Calculated properties

At the r2SCAN+rVV10 level, OsOCl3 (space group P4_2/mnm, no. 136) shows a largest local moment of 0.82 Bohr magnetons, a net magnetization of 0.00 T and a ferromagnetic stabilization energy relative to the lowest competing magnetic order of -74.5 meV per magnetic atom.
According to DFT (r2SCAN), LuNi5 (space group P6/mmm, no. 191) has a largest local moment of 0.52 Bohr magnetons, a net magnetization of 0.29 T, an abs(P(EF)) of 52 % and a ferromagnetic stabilization energy relative to the lowest competing magnetic order of 27 meV per magnetic atom.
According to DFT (r2SCAN), Rb2Co3O2(SO4)2 (space group C2/m) has a largest local moment of 2.40 Bohr magnetons, a net magnetization of 0.10 T and a ferromagnetic stabilization energy relative to the lowest competing magnetic order of -75.6 meV per magnetic atom.
At the DFT (r2SCAN) level, NaOsO3 (space group Pnna) shows a largest local moment of 1.00 Bohr magnetons, a net magnetization of 0.00 T and a ferromagnetic stabilization energy relative to the lowest competing magnetic order of -192 meV per magnetic atom. When NaOsO3 (perovskite, Pnma) is measured, the ordered moment is 1 μB (for Os).
At the DFT (r2SCAN) level, L21 UPd2In shows a largest local moment of 2.33 Bohr magnetons, a net magnetization of 0.00 T, an abs(P(EF)) of 0.0 % and a ferromagnetic stabilization energy relative to the lowest competing magnetic order of -61 meV per magnetic atom.
According to HSE06+D3, NaCrBr3 (space group Pnma) has a largest local moment of 3.55 Bohr magnetons, a net magnetization of 0.38 T and a ferromagnetic stabilization energy relative to the lowest competing magnetic order of 5 meV per magnetic atom.
At the r2SCANh level, Cu2CoO4 (space group P-1, no. 2) shows a largest local moment of 0.67 Bohr magnetons, a net magnetization of 0.00 T and a ferromagnetic stabilization energy relative to the lowest competing magnetic order of -10 meV per magnetic atom.
At the DFT (r2SCAN) level, Lu2Co3Si5 (space group C2/c, no. 15) (remark: the magnetic order is undecided) shows a largest local moment of 0.56 Bohr magnetons, a net magnetization of 0.00 T, an abs(P(EF)) of 0.0 % and a ferromagnetic stabilization energy relative to the lowest competing magnetic order of -4 meV per magnetic atom.